Compound; Space group; Case; Theory; Remark; Result; observed
SrTaH7; P21/m; at 6 GPa; HSE06; -; "longest distance from Ta to its first shell of neighbours 2.001 Å; change in volume -9.824 %"; -
MnCa2N3; P-1, triclinic; -; r2SCAN; -; mean electron mass 1.44 electron masses; -
YTaN2O; Ima2; -; MACE-MPA-0 (machine-learned potential); -; lowest optical phonon at the zone centre (negative if imaginary) 72.81 cm⁻¹; -
BiSbOTe2; Cmc21, orthorhombic; -; PBEsol; -; energy of formation -0.42 eV per atom; -
Ti2ZrPb3O9; Pm, monoclinic; -; r2SCAN; doubtful; hole mass (harmonic mean over directions) 0.557 m_e; -
silicon(IV) oxide; P21, monoclinic; [100]–[010] shear strain: +1.5%; PBEsol; -; calculated smallest direct gap 5.595 eV; unstrained SiO2 (P42/mnm): optical gap 8.75 eV (single crystal, 290 K, optical absorption threshold)
Ru3Ti4; R-3, rhombohedral; -; r2SCAN; -; density of states within about 0.4 eV of the Fermi level 0.654 states/eV per atom; -
PdFeTa3; Cmme, orthorhombic; -; r2SCAN; -; volume 16.2 Å³ per atom; -
CoAuS2; P2/c, monoclinic; -; PET-OMat-S (machine-learned potential); -; lowest optical phonon at the zone centre (negative if imaginary) 53.99 cm⁻¹; -
Na2CsOCl; P4/mbm, tetragonal; -; LDA; -; volume 23.6 Å³ per atom; -
AlZnHf2; Pmmm, orthorhombic; -; MACE-MPA-0 (machine-learned potential); -; "shear modulus (Hill average) 56.43 GPa; Young's modulus (Hill average) 143.8 GPa; Poisson's ratio (Hill average) 0.275; longitudinal speed of sound in a polycrystal 4.226 km/s; transverse speed of sound in a polycrystal 2.355 km/s; elastic Debye temperature 296.1 K"; -
SnS2O8; C2/m, monoclinic; at p = 1 GPa; rev-vdW-DF2; doubtful; hole mass (harmonic mean over directions) 8.226 m_e; -